Computed values

Crystal, Space group, Case, Functional, Remark, Result, measured
L12 PtNi₃, Pm3̄m, -, rVV10, -, volume 12.5 Å³ per atom, -
ZrO2, P42/nmc, "+1% uniaxial strain along [110], other dimensions held", PBE0@PBE, -, calculated smallest direct gap 6.807 eV, "ZrO2 (tetragonal, P42/nmc): smallest direct gap 5.87 eV (film, nanostructure, 5 nm layers in Al2O3 nanolaminate, Al2O3 absorption subtracted, optical transmission and reflection)"
silicon dioxide, Ima2, -, PBEsol, -, volume 18.2 Å³ per atom, SiO2 (P3121): volume 12.62 Å³/atom (diffraction)
zinc germanium dinitride, P3m1, -, r²SCAN, doubtful: it includes the strain energy of another functional's geometry, energy relative to the Pna21 structure 209.8 meV/atom, -
ordered AgBr₀.₇₅Cl₀.₂₅, Pm3̄m, -, PBE, -, volume 24.3 Å³ per atom, -
Ga4TeSe2S, P3m1, -, PET-MAD-S 1.6+D3(BJ) (machine-learned potential), without LO-TO splitting, highest zone-center phonon 325 cm⁻¹, -
alpha-trisilicon tetranitride, -, -3% uniaxial strain along [1-100], PBEsol, -, "energy relative to the unstrained cell 9.750 meV/atom; uniaxial stress, positive in tension -9.700 GPa", -
Zn4SSe2Te, I-4, -, GLLB-SC, -, electron effective mass 0.13 electron masses, -
Cu₃Ir, Fm3̄m, -, LDA, -, formation energy 0.21 eV per atom, -
Ag4CuAuIn2, Pmm2, -, PBEsol, -, density of states within about 0.2 eV of the Fermi level 0.319 states/eV per atom, -
MnFe2Ni3, Pmma, +0.75% uniaxial strain along [001], PBE, -, longest distance from Mn to its first shell of neighbours 2.539 Å; mean transverse strain -0.299 %, -
Sc2InAlN4, R3m, -, PBEsol, -, hole mass (harmonic mean over directions) 0.604 m_e, -
"spinel cobalt(II,III) sulfide", -, -, PBEsol, -, density of states within about 0.4 eV of the Fermi level 0.650 states/eV per atom, -
dilithium carbonate, C2/m, -, r²SCAN, -, calculated band gap 5.12 eV, "Li2CO3 (C2/c): optical gap 7.5 eV (roughly, between 7.1 and 7.6 eV by the onset's assumed shape, at 295 K, by reflection electron energy loss spectroscopy)"
Hf3CN2, Immm, on the lattice of Nb3CN2, revPBE, -, calculated band gap 0.00 eV, -
In4GaSb5, Imm2, +1.2% uniaxial strain along [001], r²SCAN, -, volume 34.0 Å³ per atom, -